Simulation summary

LDA run on orthorhombic Ru3Ir (space group Pmm2) finished: volume = 13 Å3/atom
HSE06 run on tetragonal ordered Mg0.25Cd0.75Te (space group I-42m) finished: volume = 35 Å3/atom
r²SCAN run on trigonal W2TiSiC4 (space group P3m1), +1% biaxial strain parallel to (0001) finished: volume = 12 Å3/atom
MACE-MPA-0 (machine-learned potential) run on rhombohedral Ga2B2N3Sb (space group R3m) finished: volume = 12 Å3/atom
PET-MAD-S 1.6 (machine-learned potential) run on TiSnS4 (space group P2221) finished: volume = 27 Å3/atom
MS1 run on tetragonal RbCa4P2As (space group P4/mmm) finished: volume = 35 Å3/atom
CHGNet 0.3.0 (machine-learned potential) run on cubic caesium auride (space group Fm-3m) finished: volume = 49 Å3/atom [measured: CsAu (Pm-3m): volume = 38.60 Å³/atom (293 K, diffraction)]
HSE06 run on hexagonal BaTiAs2 (space group P6_3/mmc) finished: volume = 24 Å3/atom
PET-OMat-S (machine-learned potential) run on PtNi2Al3 (space group P4/mmm) finished: volume = 13 Å3/atom
HSE06 run on orthorhombic HfNb2Mo3 (space group Cmmm) finished: volume = 17 Å3/atom
HISS run on rhombohedral In3AlP3Sb (space group R3m) finished: volume = 26 Å3/atom
PBEsol run on orthorhombic CaCu2C2 (space group Fddd) finished: volume = 12 Å3/atom
r²SCAN+SOC run on orthorhombic In4GaP4Sb (space group Imm2) finished: volume = 26 Å3/atom
r²SCAN run on trigonal LaCoPoO6 (space group P312) finished: volume = 14 Å3/atom
LDA run on CsCl-type ScRu finished: volume = 15 Å3/atom [measured: volume = 16.43 Å³/atom (diffraction)]
rVV10 run on monoclinic nitrogen(IV) oxide, 4 GPa finished: volume = 11 Å3/atom [measured: NO2 (P21/c) at ambient pressure: volume = 13.54 Å³/atom (228 K, diffraction)]
PBEsol run on orthorhombic TaNbGe (space group Fmmm), -2% [001] uniaxial strain finished: volume = 16 Å3/atom
PET-MAD-S 1.6 (machine-learned potential) run on tetragonal LaIn2Al2 (space group I4/mmm) finished: volume = 24 Å3/atom
PBEsol run on cubic Li2IrGa (space group F-43m) finished: volume = 13 Å3/atom [measured: Li2IrGa (Fm-3m): volume = 13.77 Å³/atom (diffraction)]
r²SCAN run on tetragonal Sc2ZrPd3 (space group P4/mmm) finished: volume = 18 Å3/atom
PBEsol run on tetragonal BeCdGe2P4 (space group I-4) finished: volume = 20 Å3/atom
SevenNet-0 (machine-learned potential) run on orthorhombic TaTi3V2Cu2 (space group Pmm2) finished: volume = 15 Å3/atom
rigid-ion Morse (force field) run on BaAl2O4 (space group C2) (remark: doubtful) finished: volume = 15 Å3/atom [measured: BaAl2O4 (P6322): volume = 14.82 Å³/atom (diffraction)]
BEEF-vdW run on trigonal Ru3PtNi2 (space group P3m1) finished: volume = 14 Å3/atom
PET-MAD-S 1.6 (machine-learned potential) run on tetragonal AlB4N5 (space group I-4m2), +1% [110] uniaxial strain finished: volume = 7 Å3/atom
HSE12s run on tetragonal Rb2PdF5 (space group P4/mmm), 7.5 GPa finished: volume = 16 Å3/atom
r²SCAN+D3(BJ) run on CdGa2SnO6 (space group P-3m1) finished: volume = 12 Å3/atom
BEEF-vdW run on tetragonal Rh3Ga2Al (space group P4/mmm) finished: volume = 14 Å3/atom
HSE06 run on tetragonal AgAu5In2 (space group I4/mmm) (remark: doubtful: it relaxed to a cell whose proportions differ from the given one's by over 8%) finished: volume = 18 Å3/atom
HSE06 run on tetragonal Mg4Cu4As3P (space group I4mm) finished: volume = 16 Å3/atom
rev-vdW-DF2 run on hexagonal Mg3AgGa2Al3 (space group P-62m) finished: volume = 18 Å3/atom
SOGGA run on tetragonal AgCuCdGeSe4 (space group I-4) finished: volume = 24 Å3/atom